Simulation summary

Compound  Symmetry  System  Functional  Volume per atom [Å³/atom]  expt.
alpha-cristobalite silicon dioxide  -  -  HSE06  15.2  volume = 14.35 Å³/atom (diffraction)
AgGa3P2Se2  P-4m2  -  PET-OMAD-S (machine-learned potential)  22.1  -
orthorhombic MgSiN2  Pna21  +0.75% biaxial strain in the (100) plane  PBEsol  10.8  -
ScMgNO  P4/mmm  external pressure of 7.5 GPa  WC  10.2  -
AlGa3Sr  I4mm  -  r2SCAN+rVV10+SOC  21.0  -
TiZnCuAgSe4  I-4  -  HSE12  23.8  -
CuIrLaCa  P3m1  -  HSE03+SOC  24.8  -
Al4Ga3Ba  P4/mmm  -  HSE12  21.1  -